First-principles data

As measured, Fe2SiO4 (Pnma) has a formation enthalpy of -1479.3 kJ/mol (fayalite, 298 K). Fe2SiO4 (space group Pnma) was studied in PBE0, where its ΔHf equals -2.17 eV/atom.
When CaMoO4 (I41/a) is measured, the formation enthalpy is -1546 kJ/mol (298 K, Kubaschewski's thermochemical tables). Within B3LYP, scheelite-type CaMoO4 (space group I41/a) is found to have a ΔHf of -2.76 eV/atom.
Measurements on Zr2Co (I4/mcm) find a formation enthalpy of -79.19 kJ/mol, or -0.2736 eV/atom (298 K, direct synthesis calorimetry). Within DFT-PBEsol, Zr2Co (space group I4/mcm, no. 140) is found to have a ΔHf of -0.28 eV/atom.
Ce3Ga3Ge2O10S3 (space group P-62c, no. 190) was studied in HSE06+D3, where its ΔHf equals -2.35 eV/atom.
L12 LuPt3 was studied in hybrid DFT (HSE06), where its ΔHf equals -1.15 eV/atom.
Within r2SCAN+D3, Pb2NbO2(SeO3)2Cl (space group P21, no. 4) is found to have a ΔHf of -1.59 eV/atom.
Within DFT (r2SCAN), AsSeI (space group P21/c, no. 14) is found to have a ΔHf of -0.18 eV/atom.
Within optB88-vdW, Bi2I4O13 (space group P212121, no. 19) is found to have a ΔHf of -0.73 eV/atom.